First-principles data

crystal  symmetry  measured  theory  calculated band gap Eg [eV]
alpha-SeO2  -  -  r²SCAN  4.0
Be5CO5  Cm  -  DD-r²SCANH  1.9
As2S3  P21  As2S3 (phase not stated): band gap 2.5 eV (single crystal, indirect, optical absorption)  r²SCAN+rVV10  2.0
InS  I4/mcm  InS (Pnnm): band gap 1.9 eV (single crystal, 300 K, optical measurements)  HSE06  0.7
SrAl13Bi3Sb10Te  P3m1  -  r²SCANh  1.4
BeGa2GeN4  Pmn21  -  evGW0  4.5
Th3Os  Cmcm  -  r²SCAN  0.0
Cd2ZnAs6  F222  -  r²SCAN+rVV10  0.6